Ru$_5$Ir in P$\bar{6}$m2 (+1.6% axial strain in the [1$\bar{1}$00] direction) was studied in MACE-MPA-0 (machine-learned potential), where its volume equals 14.1 Å³/atom.

Hf$_2$ZrTiO$_8$ in Pmm2 (at 4.5 GPa) was studied in DFT (LDA), where its volume equals 10.1 Å³/atom.

Within GFN1-xTB (tight binding), W$_3$MoSe$_8$ in P6$_3$/mmc is found to have a volume of 19.0 Å³/atom.

Within PET-OMAD-S+D3(BJ) (machine-learned potential), TaNbO$_5$ in P2/m (biaxially strained by -1% in the (010) plane) is found to have a volume of 11.9 Å³/atom.

Within DFT (r2SCAN), TaNbC$_2$ in P$\bar{6}$m2 (biaxially strained by +1.6% in the (0001) plane) is found to have a volume of 13.4 Å³/atom.

zinc sulfide (ZnS) in P6$_3$mc (initial symmetry P63mc, configuration 1) was studied in PET-OMat-S (machine-learned potential), where its volume equals 20.2 Å³/atom. Measurements on ZnS (8-layer polytype, P63mc) find a volume of 19.71 Å³/atom (diffraction).

Within DFT-PBE, δ3-molybdenum mononitride (biaxially strained by -0.5% in the (0001) plane) is found to have a volume of 10.1 Å³/atom. In the lab, unstrained MoN (P63mc) shows a volume of 10.01 Å³/atom (diffraction).

Within DFT-PBEsol, Zn$_2$SSe in P3m1 (biaxially strained by +0.8% in the (0001) plane) is found to have a volume of 21.0 Å³/atom.

Within PET-OMat-S (machine-learned potential), TiO2 in P6222 (+1% biaxial strain in the (10-10) plane) is found to have a volume of 20.4 Å³/atom. Measurements on unstrained TiO2 (P42/mnm) find a volume of 10.39 Å³/atom (diffraction).

Ag2CuIn in P3m1 was studied in DFT-PBEsol, where its volume equals 16.9 Å³/atom.

ZrRuCo5Ge6 in Cmm2 (+3% biaxial strain in the (010) plane) was studied in MACE-MPA-0 (machine-learned potential), where its volume equals 14.2 Å³/atom.

SiGe in P3m1 (+3% biaxial strain in the (11-20) plane) was studied in Tersoff (force field), where its volume equals 22.2 Å³/atom.